Calculated properties

InMgP2C2 (Pmm2) was studied in PBEsol, where its lattice parameter a equals 2.589 Å, its lattice constant b equals 5.387 Å, its length of lattice vector c equals 7.135 Å, its ρ_calc equals 3.756 g/cc and its average nearest-neighbor distance ⟨dNN⟩ equals 1.955 Å.

Within PBE+D3(BJ), AuSbO2 (P4mm) is found to have a lattice parameter a of 3.727 Å, a length of lattice vector c of 4.214 Å, a ρ_calc of 9.950 g/cc and an average nearest-neighbor distance ⟨dNN⟩ of 2.184 Å.

ScGe2SbTe5 (P3m1) was studied in rev-vdW-DF2, where its lattice parameter a equals 4.215 Å, its length of lattice vector c equals 17.06 Å, its ρ_calc equals 6.010 g/cc, its average nearest-neighbor distance ⟨dNN⟩ equals 2.932 Å, its min. Ge–1NN distance equals 2.908 Å and its largest Ge–ligand distance in the first coordination shell equals 3.099 Å.

DyLiS2 (R-3m) was studied in PBE, where its lattice parameter a equals 3.911 Å, its length of lattice vector c equals 18.51 Å, its ρ_calc equals 4.745 g/cc and its average nearest-neighbor distance ⟨dNN⟩ equals 2.733 Å. As measured, DyLiS2 (R-3m) has a = 3.897, c = 18.47 Å.

Within PBE, PbFCl (P63/mmc) (uniaxial strain ∥ [0001]: +0.5%) is found to have a lattice parameter a of 4.254 Å, a length of lattice vector c of 8.430 Å, a ρ_calc of 6.579 g/cc, an average nearest-neighbor distance ⟨dNN⟩ of 2.716 Å, a min. Pb–1NN distance of 2.456 Å and a largest Pb–ligand distance in the first coordination shell of 2.456 Å. Experimentally, unstrained PbFCl (matlockite, P4/nmm) has a density of 7.12 g/cm³ (specific gravity).

Within PBE, AlInSc4N6 (C2/m) (uniaxial strain ∥ [001]: -1%) is found to have a lattice parameter a of 16.30 Å, a lattice constant b of 3.193 Å, a length of lattice vector c of 5.465 Å, a ρ_calc of 5.012 g/cc, an average nearest-neighbor distance ⟨dNN⟩ of 2.185 Å and a min. Sc–1NN distance of 2.170 Å.

kochkarite (Bi4PbTe7) was studied in PBE+D3(BJ), where its lattice parameter a equals 4.416 Å, its length of lattice vector c equals 23.87 Å, its ρ_calc equals 7.975 g/cc, its average nearest-neighbor distance ⟨dNN⟩ equals 3.121 Å, its min. Pb–1NN distance equals 3.211 Å and its largest Pb–ligand distance in the first coordination shell equals 3.211 Å. Experiment gives it a = 4.421 Å (trigonal) and a density of 7.91 g/cm³ (trigonal, X-ray density).

TiSe2 (P42/nmc) (at a pressure of 2 GPa) was studied in PBE, where its lattice parameter a equals 4.436 Å, its length of lattice vector c equals 6.412 Å, its ρ_calc equals 5.417 g/cc, its average nearest-neighbor distance ⟨dNN⟩ equals 2.562 Å and its closest interatomic contact involving titanium equals 2.562 Å. In experiments on TiSe2 (hexagonal, P-3m1) at ambient pressure, the density is 5.26 g/cm³.